Task: estimate the r2SCAN+rVV10 result for YInSe (space group P4/nmm).
Answer: average volume per atom 25 A^3/atom

Task: estimate the DFT (PBE) result for ScCu4Zn (space group F-43m).
Answer: average volume per atom 14 A^3/atom

Task: estimate the r2SCAN+rVV10 result for trigonal Pt2TiS6 (space group P-31m).
Answer: average volume per atom 19 A^3/atom

Q: What does r2SCAN+rVV10 give for TlAuCl4 (space group C2/m)?
A: The average volume per atom is 28 A^3/atom.
In experiments on TlAuCl4 (C2/c), the volume is 28.26 Å³/atom (diffraction).